Simulation summary

Formula, Symmetry, Case, Functional, Mean atomic volume [Å3/atom], expt.
CaGa2SnO6, R-3, at 3 GPa, PET-OMat-S (machine-learned potential), 13.0, -
CdGeS2, "I4/mcm, no. 140", +0.75% uniaxial strain along [001], PBE+D3(BJ), 25.1, -
bismuth scandate (BiScO3), "R3c, no. 161", -, DFT (PBEsol), 13.4, BiScO3 (C2): volume 13.73 Å³/atom (diffraction)
FeNiPt, "Imm2, no. 44", -, DFT (PBE), 13.0, -
NiAs-type titanium monosulfide, -, -1% uniaxial strain along [0001], DFT (PBE), 14.8, unstrained TiS (P63/mmc): volume 15.18 Å³/atom (diffraction)
MgSiO3, C2/m, +3% biaxial strain in the (100) plane, rigid-ion Morse (force field), 10.4, unstrained MgSiO3 (Pbca): volume 10.42 Å³/atom (diffraction)
ScAlO3, Cm, -0.8% uniaxial strain along [100], r2SCAN meta-GGA, 10.7, unstrained ScAlO3 (Pnma): volume 9.30 Å³/atom (diffraction)
baddeleyite titanium dioxide, -, -, vdW-DF-C09, 9.6, volume 8.68 Å³/atom (diffraction)